Simulation summary

formula  space group  case  measured  theory  remark  result
GaAlTe3  Cc  -  -  DFT (PBEsol)  without LO-TO splitting  top zone-centre optical mode 344 1/cm
tetragonal antiperovskite Cr3NAs  -  -  volume = 11.59 Å³/atom (diffraction)  HSE12  doubtful  volume 12.0 Å³/atom
Cd3SnS4  P4/mmm  substitutional phosphorus on the sulfur site (next to 5 Cd and 1 Sn), 1/16 substitution  -  r2SCAN-L  doubtful  electronic density of states near the Fermi level (within about 0.4 eV) 0.142 states/eV per atom
Ca2RuZn6(0001) surface  P-3m1  5.8 Å thin film  -  HISS  doubtful: it includes the strain energy of another functional's geometry  E_surf 0.79 J/m²
WC-type ZrSe(11-20) surface  P-6m2  5.3 Å thin film  -  DFT (PBEsol)  -  work function Φ 3.76 eV
NaCuCd4In2S8  Amm2  -  -  DFT (r2SCAN)  -  median optical transition energy 5.747 eV; enthalpy of mixing ΔH_mix from the Fmm2 end members NaCd2InS4 and CuCd2InS4 13.28 meV/atom
LaAuAgGe2(100) surface  I-4m2  4.4 Å thin film  -  hybrid DFT (HSE06)  -  work function Φ 3.92 eV
ordered Zr0.5Ti0.5Te2  P2/m  substitutional nickel on the titanium site, 1/4 substitution  -  MS-B86bl  -  electronic density of states near the Fermi level (within about 0.4 eV) 0.467 states/eV per atom
YGa3Al2  P-3m1  (11-20) surface, 4.5 Å film  -  DFT (PBEsol)  -  E_surf 1.04 J/m²
Cd2HgS2Se(010) surface  Imm2  6.3 Å thin film  -  DFT (PBEsol)  -  ionization potential 5.55 eV
HfNb2Sb  Cmcm  Sn substituting for Sb, 5.56% Sn  -  DFT (r2SCAN)  -  a-axis length 4.378 Å; length of lattice vector b 20.25 Å; c 3.621 Å; average bond length at the dopant site (9 nearest neighbors) 2.923 Å; per-atom volume change ΔV/V_0 0.037 %
ordered Ta7W0.5Mo0.5  P4/mmm  neutral tantalum vacancy (site 1 of 5), 32-site supercell  -  DFT (r2SCAN)  -  average outward movement of the atoms coordinating the defect site -0.142 Å; maximum host-atom displacement 0.143 Å